First-principles data

Within MACE-MPA-0 (machine-learned potential), rhombohedral Mn2O6SnTi in R3, rhombohedral (remark: without LO-TO splitting) is found to have an ω_max(Γ) of 679 1/cm.

rock-salt indium mononitride in Fm-3m, cubic was studied in LDA (remark: without LO-TO splitting), where its ω_max(Γ) equals 286 1/cm. Measurements on InN (F-43m) find a highest zone-centre phonon of 457 cm⁻¹ (film, Raman scattering).

wurtzite magnesium monoxide in P63mc, hexagonal was studied in rigid-ion Morse (force field) (remark: without LO-TO splitting), where its ω_max(Γ) equals 611 1/cm. In the lab, MgO (rocksalt, Fm-3m) shows a highest zone-centre phonon of 396 cm⁻¹ (single crystal, 300 K, infrared spectroscopic ellipsometry).

TiO2 in P42/nmc (on the lattice of HfO2) was studied in PBEsol (remark: without LO-TO splitting), where its ω_max(Γ) equals 577 1/cm. In experiments on unstrained TiO2 (rutile, P42/mnm), the highest zone-centre phonon is 826 cm⁻¹ (B2g, highest Raman-active mode).

orthorhombic CoMnSc in Imma, orthorhombic was studied in PET-OMat-S (machine-learned potential) (remark: not the ground state; without LO-TO splitting), where its ω_max(Γ) equals 313 1/cm.

cubic AuCl6Na2Y in Fm-3m, cubic was studied in SevenNet-0 (machine-learned potential) (remark: without LO-TO splitting), where its ω_max(Γ) equals 301 1/cm.

Within PET-MAD-S 1.6 (machine-learned potential), hexagonal magnesium monosulfide in P63mc, hexagonal (remark: without LO-TO splitting) is found to have an ω_max(Γ) of 402 1/cm. In the lab, MgS (Fm-3m) shows a highest zone-centre phonon of 240 cm⁻¹ (infrared spectroscopy).

Within MACE-MPA-0+D3(BJ) (machine-learned potential), trigonal tellurium (remark: doubtful: it relaxed to a cell whose proportions differ from the given one's by over 8%; without LO-TO splitting) is found to have an ω_max(Γ) of 97 1/cm. When Te (P3121) is measured, the highest zone-centre phonon is 142 cm⁻¹ (crystalline tellurium, Raman scattering).

Cu2HgSiS4 in I-4 was studied in PET-MAD-S 1.6 (machine-learned potential) (remark: without LO-TO splitting), where its ω_max(Γ) equals 458 1/cm.

Within SevenNet-0 (machine-learned potential), orthorhombic ordered Sn0.5Ge0.5S1.5Se0.5 in Ima2, orthorhombic (remark: without LO-TO splitting) is found to have an ω_max(Γ) of 298 1/cm.

orthorhombic CoRhRuTa in Pmmm, orthorhombic was studied in PBE (remark: without LO-TO splitting), where its ω_max(Γ) equals 222 1/cm.

Within SevenNet-0+D3(BJ) (machine-learned potential), tetragonal KNbO6Sb2 in P4mm, tetragonal (remark: without LO-TO splitting) is found to have an ω_max(Γ) of 836 1/cm.

orthorhombic AsCo2GaLa2 in Imm2, orthorhombic was studied in SevenNet-0 (machine-learned potential) (remark: doubtful: it relaxed to a cell whose proportions differ from the given one's by over 8%; without LO-TO splitting), where its ω_max(Γ) equals 235 1/cm.

trigonal Cu3In2O6Sc in P-3m1, trigonal was studied in PBEsol (remark: without LO-TO splitting), where its ω_max(Γ) equals 729 1/cm.

TiHfCN in P4/mmm (+0.75% biaxial strain in the (001) plane) was studied in MACE-MPA-0 (machine-learned potential) (remark: without LO-TO splitting), where its ω_max(Γ) equals 558 1/cm.

gamma-CuI in F-43m (at 4 GPa) was studied in PBE (remark: without LO-TO splitting), where its ω_max(Γ) equals 155 1/cm. In the lab, CuI (zinc blende (gamma), F-43m) at ambient pressure shows a highest zone-centre phonon of 133.3 cm⁻¹ (single crystal, 10 K, first-order Raman scattering).